DFT results

Crystal, Space group, Method, Remark, Average volume per atom [Å^3/atom], expt.
monoclinic SrTeV2O8, "C2/m, No. 12", SCAN+rVV10, doubtful: the cell may not be fully relaxed, 15.2, "SrTeV2O8 (P-1): volume = 14.86 Å³/atom (293 K, diffraction)"
monoclinic BaSr2Pd2Cd2, "C2/c, No. 15", r2SCAN, -, 30.2, -
Sc6O4N, C2, r2SCAN, -, 12.2, -
orthorhombic La2PtN2, "Fmmm, No. 69", PBEsol, -, 17.3, -
orthorhombic CaZn3In, "Fmm2, No. 42", SevenNet-0 (machine-learned potential), -, 21.2, -
orthorhombic RbK2I3, "Immm, No. 71", r2SCAN, -, 46.7, -
MgB2F8, C2/m, r²SCAN+D3(BJ), -, 11.3, -
monoclinic VSi2O6, "C2/c, No. 15", CHGNet 0.3.0 (machine-learned potential), -, 11.7, -
tetragonal La2Rh2Pd, "P4/mbm, No. 127", PBEsol, -, 20.9, -
monoclinic ordered PdSi0.5Ge0.5Se3, "Cm, No. 8", r²SCAN+rVV10, -, 24.2, -
orthorhombic YSc3O6, "Pmn21, No. 31", PBEsol, -, 10.8, -
cubic ordered K1.75Li0.25O, "P-43m, No. 215", HSE06, -, 20.3, -
monoclinic In5GaAs2Sb4, "Cm, No. 8", N12, -, 31.5, -
tetragonal Mg2TaPt3, "P4/mmm, No. 123", r²SCAN+SOC, -, 15.7, -
TlIO4, I41/a, r2SCAN, -, 18.4, -
rhombohedral RbCrF6, "R-3, No. 148", PBEsol, -, 15.4, -